Q: What does rVV10 give for a two-dimensional crystal of orthorhombic Sn2S3Te (space group Pmc21, No. 26) (1 layer) (remark: doubtful)?
A: The work function is 5.71 eV.

Q: What does GGA-PBEsol give for orthorhombic CrFe2Rh3 (space group Cmmm, No. 65) (remark: doubtful)?
A: The longitudinal speed of sound in a polycrystal is 6.008 km/s, the transverse speed of sound in a polycrystal is 3.410 km/s and the elastic Debye temperature is 485.7 K.

Task: estimate the HSE result for V_{N}^0 (next to 2 Al, 1 Ga and 3 Sc) in monoclinic Sc2GaAlN4 (space group C2/m, No. 12) (32-atom cell, from the pure elements) (remark: doubtful: it includes the strain energy of another functional's geometry).
Answer: formation energy 4.16 eV

Task: estimate the GGA-PBEsol result for CoPtSi (space group P4/nmm).
Answer: density of states within about 0.4 eV of the Fermi level 0.860 states/eV per atom

Q: What does BEEF-vdW give for tetragonal Ta5Mo3 (space group P4/mmm, No. 123)?
A: The calculated band gap is 0.00 eV.

Q: What does r²SCAN+rVV10 give for Pb_{Co} in hexagonal Co3Si (space group P63/mmc, No. 194) (1 in 18)?
A: The density of states within about 0.4 eV of the Fermi level is 1.061 states/eV per atom.

Q: What does rMS-RPBEl give for the (110) surface plane of orthorhombic V2AuS4 (space group Imm2, No. 44) (9.2 Å film)?
A: The density of states within about 0.2 eV of the Fermi level is 0.352 states/eV per atom.

Task: estimate the r²SCAN+D3(BJ)-ATM result for Sb substituting for Si in MgCu2SiS4 (space group Pmn21) (1 in 4).
Answer: net spin moment of the cell 1 μB and largest spin moment on one atom 0.177 μB

Q: What does vdW-DF give for Pd_{Ge} (site 1 of 2) in Ge-III (1 in 48) (remark: doubtful: it includes the strain energy of another functional's geometry)?
A: The substitution energy is 0.68 eV.

Q: What does MS0 give for Sn_{Si} (site 3 of 6) in trigonal GeSi3 (space group P3m1, No. 156) (1 in 24) (remark: doubtful: it includes the strain energy of another functional's geometry)?
A: The substitution energy is 0.76 eV.

Q: What does r²SCAN give for V_{In}^0 (site 1 of 5) in tetragonal Mg3AgIn12 (space group P4/mmm, No. 123) (32-atom cell, from the pure elements)?
A: The formation energy is 0.39 eV.

Q: What does HSE give for the (010) surface plane of monoclinic IrSi (space group P21/c, No. 14) (6.8 Å film) (remark: doubtful: it includes the strain energy of another functional's geometry)?
A: The surface energy is 2.23 J/m².

Q: What does optB88-vdW give for Sn_{Ga}^0 in trigonal Ca3PtGa3Sn2 (space group P31m, No. 157) (27-atom cell)?
A: The density of states within about 0.4 eV of the Fermi level is 0.308 states/eV per atom.

Task: estimate the r²SCAN result for Cd substituting for Si in Zn2SiO4 (space group I-42d) (1 in 4).
Answer: calculated widest gap near the Fermi level 2.337 eV and calculated gap between filled and empty levels 0.000 eV
Experimentally, undoped Zn2SiO4 (willemite, R-3) has a band gap of 5.4 eV.

Task: estimate the r²SCAN result for YVO4 (space group I41/amd).
Answer: volume 13.3 Å³ per atom
Experiment gives it a volume of 13.28 Å³/atom (diffraction).

Q: What does r²SCAN give for a neutral P interstitial in CrPt4PdP (space group P4/mmm) (28-atom cell, from the pure elements) (remark: doubtful: this method may have relaxed the cell to another structure than the given one)?
A: The formation energy is 1.99 eV.

Task: estimate the DFT-LDA result for monoclinic Ge4SSe3 (space group P21/m, No. 11).
Answer: calculated smallest direct gap 0.901 eV

Q: What does GAM give for ScInN2 (space group Pmc21)?
A: The elastic Debye temperature is 424.5 K.

Q: What does HSE give for Sb substituting for Ir in CaIrO3 (space group P6322) (1 in 6) (remark: doubtful: it includes the strain energy of another functional's geometry)?
A: The substitution energy is -1.99 eV.

Q: What does HISS give for the (010) surface plane of monoclinic Ba2In2Bi2P (space group C2/m, No. 12) (6.5 Å film)?
A: The calculated band gap is 0.00 eV.

Task: estimate the HSE result for the (111) surface plane of cubic CuSn2 (space group Fm-3m, No. 225) (11.1 Å film).
Answer: work function 4.16 eV

Q: What does r²SCAN+D3(BJ) give for triclinic InGaAl4P6 (space group P1, No. 1)?
A: The hole mass (harmonic mean over directions) is 0.325 m_e.

Q: What does HSE give for the (001) surface plane of tetragonal Hf2Sb (space group I4/mmm, No. 139) (18.9 Å film) (remark: doubtful: it includes the strain energy of another functional's geometry)?
A: The surface energy is 2.55 J/m².

Q: What does GGA-PBEsol give for trigonal Nb2VCN2 (space group P3m1, No. 156)?
A: The density of states within about 0.4 eV of the Fermi level is 0.438 states/eV per atom.

Q: What does r²SCAN give for Pt4AuSn (space group P21/m)?
A: The density of states within about 0.4 eV of the Fermi level is 0.512 states/eV per atom.

Task: estimate the GGA-PBEsol result for a (001)-oriented film of CeTeCl (about 8 Å thick).
Answer: work function 4.75 eV

Q: What does WC give for the (010) surface plane of monoclinic NiCu2Al2 (space group Cm, No. 8) (5.3 Å film) (remark: doubtful: it includes the strain energy of another functional's geometry)?
A: The surface energy is 2.10 J/m².

Task: estimate the r²SCAN result for tetragonal SnGe2N4 (space group I-42d, No. 122).
Answer: lattice constant a 7.016 Å and lattice constant c 7.059 Å

Task: estimate the TM result for the (11-20) surface plane of trigonal La3P2S (space group P-3m1, No. 164) (10.5 Å film) (remark: doubtful: it includes the strain energy of another functional's geometry).
Answer: surface energy 1.32 J/m²

Task: estimate the MACE-MPA-0+D3(BJ) (machine-learned potential) result for rhombohedral Sn3PtS8 (space group R-3m, No. 166).
Answer: lowest optical phonon at the zone centre (negative if imaginary) 60.71 cm⁻¹

Q: What does HSE give for the (001) surface of CuSnBiSe3 (space group P21/m) (8.8 Å film)?
A: The calculated band gap is 1.11 eV.

Task: estimate the GGA-PBEsol result for monoclinic Pd6Au5Ag (space group P2/m, No. 10).
Answer: elastic Debye temperature 242.8 K